Ni12LiAl3 in P4/mmm / DFT-PBE / formation energy -0.32 eV/atom
alpha-tin in Fd3̄m, No. 227 / rev-vdW-DF2 / volume 37.4 Å³/atom [experiment: volume = 34.19 Å³/atom (diffraction)]
cubic sodium lanthanum titanate in Fm3̄m, No. 225 / rSCAN (remark: doubtful) / hole mass (harmonic mean over directions) 1.329 m_e
monoclinic InAlO₃ in Cc, No. 9, uniaxially strained by +3% along [010] / DFT-PBE / volume 15.6 Å³/atom